{"compound": "MnGa", "space_group": "P21", "method": "r²SCAN", "calculated Eg [eV]": 0.00}
{"compound": "monoclinic hafnia", "space_group": "P2_1/c", "method": "DD-r²SCANH with spin-orbit coupling", "calculated Eg [eV]": 6.54, "measured": "band gap 5.31 eV (monoclinic, powder, 300 K, diffuse reflectance)"}
{"compound": "sodium hexatitanate", "space_group": "C2/m", "method": "HSE", "calculated Eg [eV]": 4.70, "measured": "band gap 3.5 eV (powder)"}
{"compound": "CaNi4Zn", "space_group": "Cmmm", "method": "r²SCAN", "calculated Eg [eV]": 0.00}